* thorium ditelluride (P-3m1, #164), element: Te: r2SCAN+rVV10 formation energy of a surface Te vacancy 4.07 eV
* Be2GaGeSiN5 (C2221, #20), (150) slab: r²SCAN surface energy per unit area 2.5 J/m2
* bismuth magnesium titanate (R3, #146): r²SCAN formation energy from the elements -2.3 eV/atom
* Zr3Te (P42/n): r²SCAN formation energy from the elements -0.6 eV/atom
* Ca7SnNb8F48 (P1): r²SCAN formation energy from the elements -3.5 eV/atom
* Sc3ZrRh4SbTe3 (P-43m, #215), (110) slab: r²SCAN (remark: may be polar) surface energy per unit area 1.2 J/m2
* ScZrRh2SbTe (P-4m2, #115): r2SCAN+rVV10 bulk modulus B 136 GPa
* ThRu2Si2 (Fddd, #70): r²SCAN V/N 18 A^3/atom
* CaZnGeO4 (Pnma, #62), (010) slab: r²SCAN surface energy per unit area 1.1 J/m2
* Ba4O3 (R-3m, #166): r2SCAN+rVV10 total magnetic moment per atom 0.0 μB per atom
* FeCo2B (Pnma, #62), (121) slab: r²SCAN surface energy per unit area 2.7 J/m2
* Cs3AuI2 (P-3m1, #164): r2SCAN+rVV10 ρ_calc 5.33 g cm⁻³, E_coh 2.78 eV/atom
* Zn2GaPN4 (P21, #4): HSE computed E_gap 3.9 eV
* Mg6TiO8 (Cmcm, #63): r²SCAN ρ_calc 3.60 g cm⁻³, energy relative to competing phases 30 meV/atom, E_coh 5.54 eV/atom
* NiCuGaGe (Pmc21, #26): r²SCAN formation energy from the elements -0.1 eV/atom
* Cu7Al2O10 (P-1, #2): r2SCAN+U+rVV10 bulk modulus B 133 GPa
* Y4V3SiO16 (C222, #21): r2SCAN+U V/N 13 A^3/atom
* Al32AsP31 (Pm): r²SCAN V/N 21 A^3/atom
* SnGe2Si (Pc): r²SCAN ρ_calc 4.92 g cm⁻³, E_coh 3.88 eV/atom
* CsAgBr2 (Cmcm, #63): HSE computed E_gap 3.3 eV
* Li4WO5 (P-1, #2): r2SCAN+U computed E_gap 4.1 eV [measured: band gap 4.12 eV (powder, UV-Vis diffuse reflectance)]
* Mo3O8 (C2/m, #12): r2SCAN+U G 13 GPa, elastic modulus 34 GPa
* W3Te2Se4 (Cmcm): G0W0 with spin-orbit coupling computed E_gap 1.1 eV
* CdZnS2 (P2/m): r2SCAN+rVV10 formation energy from the elements -0.8 eV/atom
* Lu15In4NbN20 (R3m), interstitial H: r²SCAN interstitial hydrogen binding energy -0.95 eV, volume change on inserting one H atom 4.4 Å3, change in total magnetic moment of the cell on adding one H atom 0.00 μ_B
* AcSi (Cmcm, #63): r2SCAN+rVV10 G 41 GPa, elastic modulus 100 GPa
* NiPt6Al2 (Fmmm, #69): r²SCAN total magnetic moment per atom 0.0 μB per atom
* CaCu3Pt2Ru2O12 (Pmmn, #59): r²SCAN formation energy from the elements -1.1 eV/atom
* CuV2O6 (C2/c): r2SCAN+U (remark: the magnetic order is undecided) total magnetic moment per atom 0.1 μB per atom
* alpha-PbO2-type SnO2 (Pbcn), (110) surface, slab: large: the study of adsorption in HSE06 (starting from r2SCAN's structures) adsorption energy E_ads of OH calculated with the HSE06 hybrid functional 1.62 eV
* Zn2TaN3 (Cmc21), (010) surface: r²SCAN (remark: on (010), C next to Ta, H to N) dissociative chemisorption energy of CH4 with fragments on neighbouring sites at the r²SCAN level -1.92 eV
* AgZn3AlTeS4 (P1, #1): HSE computed smallest direct band-gap energy E_g,dir 2.93 eV, computed energy gap including spin-orbit interaction 2.86 eV